formula & symmetry & system & functional & remark & result & expt. \\
\hline
PbCdSeTe & P3m1 & - & r2SCAN & - & volume 36.6 Å³ per atom & - \\
rhombohedral Cu2 Rh7 Sr3 & R3̄m, #166 & P = 2.5 GPa & r2SCAN & - & change in volume -1.844 % & - \\
tetragonal Pt4 Ru1 Zn1 & P4/mmm, #123 & - & HSE06 & - & formation energy -0.26 eV per atom & - \\
orthorhombic Co2 Rh3 Ru3 & Pmm2, #25 & shear strain of +3% between the [010] and [001] directions & PBEsol+DMFT & - & largest lasting moment of a d shell in the paramagnet 0.653 μB; largest instantaneous moment of a d shell 1.639 μB; mass enhancement of the quasiparticles 1.550 & - \\
orthorhombic Fe3 Re5 & Cmmm, #65 & - & LDA & without LO-TO splitting & highest zone-center phonon frequency 240 cm⁻¹ & - \\
Ag2HgSiSeTe3 & Cm & - & r2SCAN & - & mean electron effective mass 0.11 electron masses & - \\
Ti2NiAl2 & R3m & - & PBEsol & - & calculated band gap 0.00 eV & - \\
monoclinic Mo1 Se1 Te5 V2 & Cm, #8 & - & vdW-DF-cx & - & net magnetic moment 0.17 μB per atom & - \\
HgGaCl4 & P-1 & at 1 GPa & HSE06+D3 & - & calculated band gap 3.87 eV & - \\
α-GeSe & Pnma & -1.5% biaxial strain in the (001) plane & r2SCAN+rVV10 & - & volume 23.5 Å³ per atom & unstrained GeSe (Pnma): volume 22.57 Å³/atom (diffraction) \\
monoclinic O7 P2 Pb2 & C2/m, #12 & - & HSE06 & doubtful: it includes the strain energy of another functional's geometry & formation energy -2.05 eV per atom & - \\
Mg2CdSnSe4 & C2 & - & SevenNet-l3i5 (machine-learned potential) & - & volume 23.4 Å³ per atom & - \\
Bi2O2ClBr & - & sheet, -2% biaxial strain in its plane & r2SCAN & - & energy relative to the unstrained cell 9.534 meV/atom; mean in-plane stress, positive in tension -2.942 N/m & - \\
tetragonal Ag1 Al3 Co1 Ni1 & I4/mmm, #139 & - & HSE06 & doubtful: it includes the strain energy of another functional's geometry & formation energy -0.36 eV per atom & - \\
orthorhombic Rh1 V1 & Cmmm, #65 & (001)-plane biaxial strain: -2% & r2SCAN & - & volume 13.1 Å³ per atom & unstrained Rh1 V1 (P4/mmm): volume 13.58 Å³/atom (diffraction) \\
trigonal Cl6 Mn2 Pb1 & P3̄1m, #162 & uniaxial strain ε = -2% along [0001] & r2SCAN & doubtful & mean electron effective mass 1.32 electron masses & - \\
triclinic C₂H₆N₁₀O₂ & P1̄, #2 & - & r2SCAN-L & doubtful & hole mass (harmonic mean over directions) 6.236 m_e & - \\
orthorhombic Cd1 Cu2 S4 Si1 & Ama2, #40 & - & LDA & - & density of states within about 0.4 eV of the Fermi level 0.226 states/eV per atom & - \\
orthorhombic Al2 Fe1 Hg2 Mn3 & Fmmm, #69 & - & PBEsol+DMFT & - & largest lasting moment of a d shell in the paramagnet 3.082 μB; largest instantaneous moment of a d shell 3.320 μB & - \\
stannite Cu₂ZnGeSe₄ & I4̄2m, #121 & - & r2SCAN & doubtful: the gap is so narrow that the bands may be crossed or inverted & calculated smallest direct gap 0.091 eV & Cu2ZnGeSe4 (I-4): band gap 1.38 eV (powder, diffuse reflectance) \\
Mn3Cr5Fe3Si5 & R3m & +3% biaxial strain in the (0001) plane & r2SCAN & doubtful: the cells may be in different spin or electronic states, so their differences needn't come from the stated change & density of states within about 0.4 eV of the Fermi level 0.588 states/eV per atom & - \\
monoclinic Nb1 S3 Se1 Te2 W2 & Cm, #8 & - & rVV10 & - & volume 22.3 Å³ per atom & - \\
TaMoCo5Cu & P4/mmm & - & r2SCAN+rVV10 & - & net magnetic moment 0.12 μB per atom & - \\
Ti4AsSb2Bi & P2/m & - & PBEsol & - & density of states within about 0.2 eV of the Fermi level 0.661 states/eV per atom & - \\
monoclinic Al2 B1 Ga1 In1 P5 & Cm, #8 & - & PET-OMAD-S (machine-learned potential) & - & formation energy -0.31 eV per atom & - \\
monoclinic Al3 In1 S1 Te5 & Cm, #8 & - & r2SCAN+rVV10 & - & mean distance from the Al site to its 6 nearest neighbours 2.974 Å & - \\
tetragonal Fe1 Pt5 Zn4 & P4/mmm, #123 & - & rVV10 & - & bulk modulus 171 GPa & - \\
rhombohedral Ag2 Br6 Ir1 & R3̄, #148 & - & rVV10 & - & formation energy -0.56 eV per atom & - \\
tetragonal Ag1 Hf1 & P4/nmm, #129 & shear strain of +1.5% between the [100] and [001] directions & CHGNet 0.3.0 (machine-learned potential) & - & energy relative to the unstrained cell 0.598 meV/atom; shear stress 0.638 GPa & - \\
rhombohedral Ba1 Ni1 O8 S2 & R3̄, #148 & - & MS0 & - & largest spin moment on one atom 1.771 μB & - \\
orthorhombic Au2 Ga1 Pb2 & Cmc2₁, #36 & uniaxial strain ε = -2.25% along [100] & r2SCAN+SOC & - & density of states within about 0.2 eV of the Fermi level 0.281 states/eV per atom & - \\
orthorhombic Cu1 Mo1 O4 & Cmcm, #63 & uniaxial strain ε = +0.8% along [100] & r2SCAN & - & volume 12.8 Å³ per atom & unstrained Cu1 Mo1 O4 (P-1): volume 12.68 Å³/atom (diffraction) \\